First-principles data

With GW (G0W0@PBE), we obtain for SbSI (P21/m) (-1.5% uniaxial strain along [100]) (remark: doubtful: the cells may differ in a second way, such as a distortion that only some of them made, so their differences needn't come from the stated change) a computed electronic band gap of 2.0 eV. In experiments on unstrained SbSI (phase not stated), the band gap is 1.84 eV (indirect, microrods). With PBE0, we obtain for Li3ScSrTe4 (P-43m, No. 215) a computed electronic band gap of 3.5 eV. With GFN1-xTB (tight binding), we obtain for W3HfS4Se4 (P-6m2) a G_VRH of 28.98 GPa, an E_Hill of 73.98 GPa, a C11 of 156.4 GPa, a C12 of 42.53 GPa and a C13 of 14.02 GPa. Calculations on Na2PdC2 (P-3m1) with DFT (PBEsol) (remark: doubtful) yield a hole effective mass (harmonic mean over directions) of 0.751 m₀. Calculations on carborundum (SiC) (P-6m2, No. 187) (uniaxial strain ∥ [1-100]: +2%) with rev-vdW-DF2 (remark: without LO-TO splitting) yield a highest Γ-point phonon frequency of 973 cm^-1. Measurements on unstrained SiC (3-layer polytype, F-43m) find a highest zone-centre phonon of 795 cm⁻¹ (Raman). Calculations on N2TaZr (P3m1, No. 156) (at p = 1.5 GPa) with DFT (PBE) yield a relative volume change of -0.782 %. Calculations on Al2CeO6Pb (R32, No. 155) (-2.4% biaxial strain parallel to (0001)) with DFT (PBE) yield an average volume per atom of 11 Å³/atom. Calculations on HgMg5SSe3Te2 (Cm, No. 8) with PET-MAD-S 1.6 (machine-learned potential) yield an average volume per atom of 28 Å³/atom. Calculations on CdMgO4Zn2 (P3m1, No. 156) with PBE0@PBE yield a computed min. direct gap of 2.040 eV. Calculations on CHfN5Ti5 (Cm, No. 8) (uniaxial strain ∥ [100]: +1%) with DFT (PBE) yield a N(E) within ~0.4 eV of EF of 0.367 states/eV per atom, a strain energy Es of 1.385 meV atom⁻¹ and a uniaxial stress σ (positive in tension) of 4.566 GPa. With DFT (PBEsol), we obtain for As2In3P4Sb3 (Cm, No. 8) a N(E) within ~0.4 eV of EF of 0.219 states/eV per atom. With PBEsol+D3(BJ), we obtain for MgO2Zn (P3m1, No. 156) (remark: doubtful: it includes the strain energy of another functional's geometry) a ΔE relative to Cm of 0.75 meV atom⁻¹. With hybrid DFT (HSE06), we obtain for Si2P2O (Cmc21) (-2% biaxial strain in the (001) plane) a computed electronic band gap of 2.1 eV. Calculations on K6Si2O7 (P21/c) (+2.4% uniaxial strain along [010], other dimensions held) with DFT (r2SCAN) yield an average nearest-neighbor distance of 2.066 angstrom, a shortest center-to-vertex distance in the Si coordination polyhedron of 1.627 angstrom and a distance from Si to its farthest first-shell neighbor of 1.690 angstrom. Calculations on Ga2Mn3N2V3 (P-4m2, No. 115) (-1.5% biaxial strain parallel to (110)) with DFT (PBE) yield an average volume per atom of 11 Å³/atom. With DFT (PBE), we obtain for AlGaNSb (Pmm2, No. 25) a mass density of 5.091 g cm⁻³, an average nearest-neighbor distance of 2.160 angstrom, an a-axis length of 3.293 angstrom, a lattice parameter b of 4.027 angstrom, a unit cell dimension c of 5.718 angstrom and a mean bond length between the Sb site and its 4 nearest neighbours of 2.723 angstrom. Calculations on GeN2Sn (I-42d, No. 122) (at p = 16 GPa) with DFT (r2SCAN) yield an a-axis length of 5.499 angstrom, a unit cell dimension c of 6.760 angstrom, a mass density of 7.128 g cm⁻³, an average nearest-neighbor distance of 1.995 angstrom, a shortest center-to-vertex distance in the Ge coordination polyhedron of 1.835 angstrom and a distance from Ge to its farthest first-shell neighbor of 1.835 angstrom. Calculations on AgAlCu2 (R3m, No. 160) (at p = 1.5 GPa) with DFT (PBEsol) yield an average volume per atom of 13 Å³/atom. With PBEsol+D3(BJ), we obtain for Al2BrClSe2 (Pmm2, No. 25) (+1.2% biaxial strain parallel to (001)) a strain energy Es of 2.378 meV atom⁻¹ and an average of the two in-plane principal stresses (tension taken as positive) of 1.662 GPa. Calculations on Bi2InS6Sb (R3m, No. 160) with PBE+D3(BJ) yield a CBM effective mass of 0.23 m₀. With DFT (LDA), we obtain for γ-TiCu (P4/nmm) a formation energy from the elements of -0.2 eV atom⁻¹. Measurements on it find a formation enthalpy of -19.2 kJ/mol, or -0.0995 eV/atom (powder, high-temperature calorimetry). Calculations on AlGa2InO6 (R3, No. 146) with DFT (LDA) yield a computed min. direct gap of 2.821 eV. With HSE06@PBE, we obtain for germanium(IV) nitride (Ge3N4) (P31c, No. 159) (uniaxial strain ∥ [0001]: +3.6%) a computed electronic band gap of 3.6 eV. With rVV10, we obtain for stannous oxide (SnO) (Fm-3m, No. 225) a bulk modulus B of 95 GPa. In the lab, SnO (P4/nmm) shows a bulk modulus of 35 GPa.